Simulation summary

In3AlN3As (space group Pm), Sn_In defect (site 2 of 3), under +2.4% of biaxial strain in the (100) plane (on the ordered crystal's own axes), 16.7% Sn by DFT-PBEsol → lattice constant a 5.805 Å, lattice constant b 3.747 Å, lattice constant c 6.414 Å, mean distance from the doped site to its 3 nearest neighbours 2.171 Å, change in volume per atom 0.549 %
As2Se3, sheet by DFT-r2SCAN → lattice constant a 3.731 Å, lattice constant b 9.715 Å, height between the outermost atoms 5.937 Å
tantalum niobium oxide TaNbO5 (space group C2), Cl_O defect (site 1 of 6), 1 in 20 by DFT-r2SCAN → lattice constant a 12.94 Å, lattice constant b 4.985 Å, lattice constant c 5.652 Å, mean distance from the doped site to its 3 nearest neighbours 2.444 Å, change in volume per atom 5.216 %
SrZnCl4 (space group C2/c) by DFT-PBEsol → lattice constant a 9.106 Å, lattice constant b 14.26 Å, lattice constant c 6.439 Å
Ti4MoBi intermetallic (space group C2/m), Pb_Bi defect, 1 in 6 by DFT-r2SCAN → lattice constant a 10.23 Å, lattice constant b 3.449 Å, lattice constant c 6.360 Å, mean distance from the doped site to its 14 nearest neighbours 3.074 Å, change in volume per atom -0.162 %
Fe3Pt2Pd2Ni3 intermetallic (space group P4mm), Ag_Pt defect (next to 8 Ni and 4 Pt), 12.5% Ag by DFT-PBEsol → lattice constant a 2.646 Å, lattice constant c 18.05 Å, mean distance from the doped site to its 12 nearest neighbours 2.655 Å, change in volume per atom 0.218 %
LuScTa2O8 (space group P2) by DFT-r2SCAN → lattice constant a 4.918 Å, lattice constant b 5.716 Å, lattice constant c 5.180 Å
Zr2Pt3S5Se5 (space group P3m1), Te_Se defect (site 5 of 5), 1 in 15 by r2SCAN+D3(BJ) → lattice constant a 3.675 Å, lattice constant c 28.03 Å, mean distance from the doped site to its 3 nearest neighbours 2.883 Å, change in volume per atom 0.726 %
Ti6AuGa5 intermetallic (space group Immm) by DFT-r2SCAN → lattice constant a 3.966 Å, lattice constant b 7.943 Å, lattice constant c 11.91 Å
linzhiite (FeSi2) by DFT-r2SCAN → lattice constant a 2.680 Å, lattice constant c 5.107 Å; vs experimental value: a = 2.687, c = 5.127 Å (tetragonal)
wurtzite-stannite MgCu2SiS4, Ag_Cu defect, 12.5% Ag by DFT-HSE06 → lattice constant a 7.586 Å, lattice constant b 6.528 Å, lattice constant c 6.240 Å, mean distance from the doped site to its 4 nearest neighbours 2.513 Å, change in volume per atom 1.784 %
Pt5Ag3 intermetallic (space group C2/m), Li_Ag defect (site 1 of 2), 1 in 9 by DFT-r2SCAN → lattice constant a 12.22 Å, lattice constant b 2.767 Å, lattice constant c 9.356 Å, mean distance from the doped site to its 12 nearest neighbours 2.798 Å, change in volume per atom -1.052 %
HfPd2Cu intermetallic (space group I4/mmm) by DFT-r2SCAN → lattice constant a 3.959 Å, lattice constant c 7.784 Å, density 12.38 g/cm³, mean distance to the nearest neighbour 2.776 Å, shortest distance between two atoms 2.776 Å
cobalt gallium germanide Co3Ga3Ge (space group R-3m) by DFT-r2SCAN → lattice constant a 7.965 Å, lattice constant c 4.950 Å
kesterite Cu2ZnGeTe4, In_Ge defect, 1 in 5 by DFT-r2SCAN → lattice constant a 6.034 Å, lattice constant c 12.04 Å, mean distance from the doped site to its 4 nearest neighbours 2.790 Å, change in volume per atom 0.693 %
strontium iridium nitride Sr3IrN3 (space group P63/m) by DFT-r2SCAN → lattice constant a 7.685 Å, lattice constant c 5.297 Å
yttrium scandium aluminum nitride YSc3Al2N6 (space group C2/m) by DFT-r2SCAN → lattice constant a 13.58 Å, lattice constant b 3.167 Å, lattice constant c 6.309 Å
tetragonal MgF2, O_F defect, 6.25% O by DFT-HSE06 → lattice constant a 4.659 Å, lattice constant c 3.058 Å, mean distance from the doped site to its 3 nearest neighbours 2.044 Å, change in volume per atom 0.918 %
SrPdZnGe2 (space group I-4m2), In substituting for Pd, 1 in 5 by DFT-r2SCAN → lattice constant a 4.332 Å, lattice constant c 10.80 Å, mean distance from the doped site to its 4 nearest neighbours 2.713 Å, change in volume per atom 2.549 %
ordered AlAs0.75Sb0.25 (space group Amm2) by DFT-r2SCAN → lattice constant a 4.105 Å, lattice constant b 16.40 Å, lattice constant c 11.60 Å
chalcopyrite MgSiP2 (space group I-42d), Sb substituting for Si, 1 in 16 by DFT-r2SCAN → lattice constant a 5.739 Å, lattice constant c 10.26 Å, mean distance from the doped site to its 4 nearest neighbours 2.542 Å, change in volume per atom 1.266 %
FeIr3 (space group Pm-3m), Mo substituting for Fe, 1 in 8 by DFT-r2SCAN → lattice constant a 3.819 Å, mean distance from the doped site to its 12 nearest neighbours 2.701 Å, change in volume per atom 0.640 %
magnesium mercury telluride MgHg2Te3 (space group Cm), Se_Te defect (next to 2 Hg and 2 Mg), 1 in 18 by DFT-r2SCAN → lattice constant a 7.959 Å, lattice constant b 13.78 Å, lattice constant c 7.555 Å, mean distance from the doped site to its 4 nearest neighbours 2.676 Å, change in volume per atom -1.182 %
Mg3Y3CuSi2 (space group P-62m) by DFT-r2SCAN → lattice constant a 7.186 Å, lattice constant c 4.270 Å
alpha-Sb2Te3, Hg_Sb defect, 1 in 14 by r2SCAN+rVV10 → lattice constant a 4.281 Å, lattice constant c 31.09 Å, mean distance from the doped site to its 6 nearest neighbours 3.340 Å, change in volume per atom -0.088 %
Ba3P2O8 (space group R-3m) by DFT-r2SCAN → lattice constant a 5.613 Å, lattice constant c 21.06 Å; vs experimental value: a = 5.604 Å (single crystal, single-crystal diffraction)
tungsten germanide WGe2 (space group I4/mmm), Ni_Ge defect, 10% Ni by DFT-r2SCAN → lattice constant a 3.291 Å, lattice constant c 8.215 Å, mean distance from the doped site to its 10 nearest neighbours 2.657 Å, change in volume per atom -1.474 %
magnesium vanadium rhodium boride Mg2VRh5B2 (space group P4/mbm), Fe_V defect, 1 in 4 by DFT-r2SCAN → lattice constant a 9.363 Å, lattice constant c 2.893 Å, mean distance from the doped site to its 10 nearest neighbours 2.631 Å, change in volume per atom -0.202 %
open-framework Si (Si24) by DFT-r2SCAN → lattice constant a 3.832 Å, lattice constant b 10.72 Å, lattice constant c 12.69 Å; vs experimental value: a = 3.818, b = 10.692, c = 12.637 Å (powder X-ray diffraction, on the paper's own axes)
Y6PtZn5 intermetallic (space group Cmmm) by DFT-r2SCAN → lattice constant a 5.012 Å, lattice constant b 15.04 Å, lattice constant c 7.095 Å, density 6.554 g/cm³, mean distance to the nearest neighbour 3.029 Å, shortest distance between two atoms 3.008 Å
manganese copper tin sulfide Mn3CuSn2S8 (space group R3m) by DFT-PBEsol → lattice constant a 6.773 Å, lattice constant c 18.47 Å
FePt2Ni intermetallic (space group P4mm), Mn_Fe defect, 1 in 8 by DFT-r2SCAN (remark: doubtful: the cells may differ in a second way, such as a distortion that only some of them made, so their differences needn't come from the stated change) → lattice constant a 2.761 Å, lattice constant c 7.107 Å, mean distance from the doped site to its 12 nearest neighbours 2.670 Å, change in volume per atom 0.626 %